Q: What does DFT-r2SCAN give for tetragonal B12 Gd1 Ra1 (P4/mmm, No. 123)?
A: The mean atomic volume is 10.6 Å³/atom.

Q: What does DFT-r2SCAN give for monoclinic Ir1 Li4 O6 Zr1 (C2, No. 5)?
A: The mean atomic volume is 9.5 Å³/atom.

Task: estimate the DFT-r2SCAN result for Fe6RhPd12 (R-3).
Answer: mean atomic volume 14.2 Å³/atom

Task: estimate the r2SCAN+rVV10 result for orthorhombic La2 Se5 Zr1 (Pnma, No. 62).
Answer: mean atomic volume 24.8 Å³/atom

Q: What does DFT-r2SCAN give for monoclinic F5 Sb1 Zn1 (C2/c, No. 15)?
A: The mean atomic volume is 14.6 Å³/atom.

Q: What does DFT-r2SCAN give for orthorhombic Ge1 Pt1 U1 (Imm2, No. 44)?
A: The mean atomic volume is 20.1 Å³/atom.
Measurements on Ge1 Pt1 U1 (Imm2) find a volume of 19.36 Å³/atom (diffraction).

Task: estimate the r2SCAN+rVV10 result for cubic Ag3 Hf1 K1 S4 (P$\bar{4}$3m, No. 215).
Answer: mean atomic volume 26.7 Å³/atom

Task: estimate the DFT-r2SCAN result for orthorhombic Cu1 Pd2 Sr3 (Pnma, No. 62).
Answer: mean atomic volume 27.8 Å³/atom

Q: What does r2SCAN+rVV10 give for Na3HgAs (P21/m)?
A: The mean atomic volume is 26.3 Å³/atom.

Task: estimate the r2SCAN+rVV10 result for C12H14CaN8 (P21/c).
Answer: mean atomic volume 10.0 Å³/atom

Task: estimate the DFT-r2SCAN result for tetragonal Co2 Cu1 Ti3 (P4/mmm, No. 123).
Answer: mean atomic volume 13.7 Å³/atom

Task: estimate the r2SCAN+U result for LiNiGaF6 (P42nm).
Answer: mean atomic volume 10.6 Å³/atom

Task: estimate the DFT-r2SCAN result for tetragonal Al1 Zn3 (P4/mmm, No. 123).
Answer: mean atomic volume 14.8 Å³/atom

Q: What does DFT-r2SCAN give for Hf3Ga3Al2 (Cmcm)?
A: The mean atomic volume is 17.5 Å³/atom.

Q: What does DFT-r2SCAN give for triclinic As2 Cs2 O5 (P1, No. 1)?
A: The mean atomic volume is 20.6 Å³/atom.

Task: estimate the r2SCAN+rVV10 result for tetragonal Au4 Ge1 Sb3 Sr2 (P$\bar{4}$m2, No. 115).
Answer: mean atomic volume 24.4 Å³/atom